With DFT (PBEsol), we obtain for Ti3MoCo2 in Fmm2, No. 42 (remark: doubtful) a dimensionless electron–phonon coupling λ_el-ph of 0.807 and an electronic mean free path at T = 300 K of 0.966 nm.

With PET-MAD-S 1.6 (machine-learned potential), we obtain for MgTaN2 in R-3m, No. 166 a bulk elastic modulus of 223 GPa.

Calculations on PdInSn in P6_3mc, No. 186 with mBEEF (remark: doubtful: it includes the strain energy of another functional's geometry) yield a ΔE_f of -0.39 eV per atom.

Calculations on GaSi2Ge in R3m with PET-OMat-S (machine-learned potential) yield a bulk elastic modulus of 63 GPa.

Calculations on La2BiSb2 in Immm, No. 71 with r2SCAN meta-GGA yield a ΔE_f of -1.09 eV per atom.

Calculations on YAlB in Cmcm, No. 63 with OFR2 yield a density of electronic states g(E) within roughly 0.2 eV on either side of the Fermi level of 0.526 states/eV per atom.

Calculations on Ge3SeTe2 in P3m1, No. 156 ((0001)-plane biaxial strain: +2.4%) with HSE06 hybrid DFT yield a theoretical VBM–CBM gap of 0.95 eV.

Calculations on RuIr3 in P4/mmm, No. 123 (same cell size and shape as FeIr3) with r2SCAN meta-GGA yield a density of electronic states g(E) within roughly 0.4 eV on either side of the Fermi level of 0.866 states/eV per atom and a highest Γ-point phonon frequency of the simulation cell of 250.6 cm^-1.

With r2SCAN+D4, we obtain for Cu2GaBTe4 in I-4, No. 82 ([100] axis strained uniaxially by -0.5%) an E_strain of 0.126 meV per atom and a σ (uniaxial, tension positive) of -0.327 GPa.

Calculations on MgGeN2 in R-3m, No. 166 ([11-20] axis strained uniaxially by -0.5%) with HSE06@PBE yield a theoretical VBM–CBM gap of 3.60 eV. Experiment gives MgGeN2 (Pna21) a band gap of 4.28 eV (film, optical transmittance).

With SCAN+rVV10, we obtain for Sr2IrPdN2 in Pmmm a density of electronic states g(E) within roughly 0.2 eV on either side of the Fermi level of 0.333 states/eV per atom.

With QSGW, we obtain for HgTl2PbCl4 in C2/m, No. 12 ((100)-plane biaxial strain: -3%) a theoretical VBM–CBM gap of 3.52 eV.

Calculations on Mg6TiO8 in Fm-3m, No. 225 ([001] axis strained uniaxially by +0.75%) with DSH yield a theoretical VBM–CBM gap of 7.73 eV.

With MACE-MPA-0 (machine-learned potential), we obtain for Ni2GeS4 in I-42m, No. 121 a Hill shear modulus of 16.84 GPa, a modulus of elasticity (Hill average) of 44.47 GPa, an elastic stiffness c11 of 51.03 GPa, an elastic stiffness c12 of 29.21 GPa, an elastic stiffness c13 of 38.72 GPa and an elastic stiffness c33 of 67.24 GPa.

Calculations on Be3ZnS3Te in R3m, No. 160 with HSE06 hybrid DFT yield a crystallographic density D_x of 3.737 g/cm3, a mean distance to the closest neighbouring atom of 2.202 Å, a lattice parameter a of 7.362 Å, a lattice constant c of 8.979 Å and a ⟨d⟩ from the Be site to its 4 NNs of 2.217 Å.

With HISS, we obtain for Au2Ag2In3Sn5 in Fmm2, No. 42 an atomic volume of 24.6 Å³/atom.